{"formula": "Ta2NbCN2", "sg": "Ama2, orthorhombic", "case": "with the lattice vectors of Ta2VCN2", "xc": "r²SCAN", "room-temperature resistivity [μΩ-cm]": 22.6}
{"formula": "yttrium hafnium niobium silicide Y2HfNbSi2", "sg": "P-4m2, tetragonal", "case": "with the lattice vectors of Y2TaNbSi2", "xc": "r²SCAN", "room-temperature resistivity [μΩ-cm]": 65.3}
{"formula": "intermetallic LaZnCu4", "sg": "F-43m, cubic", "xc": "r²SCAN", "room-temperature resistivity [μΩ-cm]": 32.5}
{"formula": "lanthanum nickel zinc germanide LaNiZnGe", "sg": "R3m, rhombohedral", "xc": "r²SCAN", "room-temperature resistivity [μΩ-cm]": 49.3}
{"formula": "RuO2", "sg": "P42/mnm", "observed": "resistivity 35.2 μΩ cm (295 K)", "xc": "GGA-PBEsol", "room-temperature resistivity [μΩ-cm]": 39.2}
{"formula": "intermetallic NbCu5", "sg": "F-43m, cubic", "xc": "GGA-PBEsol", "remark": "doubtful", "room-temperature resistivity [μΩ-cm]": 65.8}
{"formula": "titanium niobium silicide TiNbSi", "sg": "I4mm, tetragonal", "xc": "GGA-PBEsol", "room-temperature resistivity [μΩ-cm]": 38.7}
{"formula": "lanthanum indium aluminum germanide LaInAlGe2", "sg": "P3m1, trigonal", "xc": "GGA-PBEsol", "room-temperature resistivity [μΩ-cm]": 37.2}
{"formula": "intermetallic Ti2PtAu", "sg": "Cmmm, orthorhombic", "xc": "GGA-PBEsol", "room-temperature resistivity [μΩ-cm]": 18.2}
{"formula": "NbWAsP", "sg": "Imm2, orthorhombic", "xc": "r²SCAN", "room-temperature resistivity [μΩ-cm]": 20.2}
{"formula": "intermetallic Pt5ZnAl2", "sg": "Cmmm, orthorhombic", "xc": "r²SCAN", "room-temperature resistivity [μΩ-cm]": 20.8}
{"formula": "intermetallic Ta3Mo5", "sg": "Fmmm, orthorhombic", "case": "with the lattice vectors of W3Mo5", "xc": "GGA-PBEsol", "room-temperature resistivity [μΩ-cm]": 4.4}
{"formula": "V3Ru", "sg": "Cmcm", "case": "on the lattice of Ti3Ru", "xc": "GGA-PBEsol", "room-temperature resistivity [μΩ-cm]": 19.7}
{"formula": "strontium nickel zinc germanide SrNiZnGe2", "sg": "I4mm, tetragonal", "xc": "r²SCAN", "room-temperature resistivity [μΩ-cm]": 24.8}
{"formula": "vanadium molybdenum nitride VMo3N4", "sg": "P-6m2, hexagonal", "case": "shear strain of +2.4% between the [0001] and [1-100] directions", "xc": "GGA-PBEsol", "room-temperature resistivity [μΩ-cm]": 18.6}
{"formula": "LaCuGa2Al", "sg": "I-4m2", "xc": "r²SCAN", "room-temperature resistivity [μΩ-cm]": 19.4}
{"formula": "intermetallic AlCu", "sg": "P21/m, monoclinic", "observed": "AlCu (C2/m): resistivity 8.7 μΩ cm (295 K)", "xc": "GGA-PBEsol", "room-temperature resistivity [μΩ-cm]": 5.2}
{"formula": "intermetallic TiNbAl6", "sg": "C2/m, monoclinic", "xc": "r²SCAN", "room-temperature resistivity [μΩ-cm]": 17.3}
{"formula": "Zr4C2SbP", "sg": "P-6m2, hexagonal", "xc": "r²SCAN", "room-temperature resistivity [μΩ-cm]": 93.4}
{"formula": "vanadium molybdenum phosphide VMoP2", "sg": "Pmm2, orthorhombic", "case": "(1,1) superlattice", "xc": "GGA-PBEsol", "room-temperature resistivity [μΩ-cm]": 16.4}
{"formula": "titanium tungsten ruthenium carbide TiWRuC", "sg": "P-6m2, hexagonal", "xc": "GGA-PBEsol", "room-temperature resistivity [μΩ-cm]": 33.0}
{"formula": "Sc3Ru3Ge2Si", "sg": "P-62m", "xc": "r²SCAN", "room-temperature resistivity [μΩ-cm]": 83.3}
{"formula": "intermetallic NbGa3", "sg": "I4/mmm, tetragonal", "case": "under uniaxial strain of +1.6% in the [001] direction, other dimensions fixed", "xc": "r²SCAN", "remark": "doubtful", "room-temperature resistivity [μΩ-cm]": 26.6}
{"formula": "Hf2CSn", "sg": "R3m", "xc": "r²SCAN", "room-temperature resistivity [μΩ-cm]": 13.9}